With PBEsol ΔSCF, scaled to measurement, we obtain for Gd3O(CO3)3(OH) (space group C2) (site: Gd6) a first 4f-to-5d absorption energy E_abs of Ce(III) of 3.56 eV and a Ce³⁺ 5d → 4f emission band position of 2.72 eV.

With r²SCAN+U ΔSCF, scaled to measurement, we obtain for BaSrSF2 (space group P3m1) a first 4f-to-5d absorption energy E_abs of Ce(III) of 3.45 eV and a Ce³⁺ 5d → 4f emission band position of 3.14 eV.

With PBEsol ΔSCF, scaled to measurement, we obtain for Ca2Si5N8 (space group Cc) a first 4f-to-5d absorption energy E_abs of Ce(III) of 3.11 eV and a Ce³⁺ 5d → 4f emission band position of 2.78 eV.

Calculations on Sr2LaAlO5 (space group Ima2) with r²SCAN+U ΔSCF, scaled to measurement yield a first 4f-to-5d absorption energy E_abs of Ce(III) of 2.83 eV and a Ce³⁺ 5d → 4f emission band position of 2.39 eV.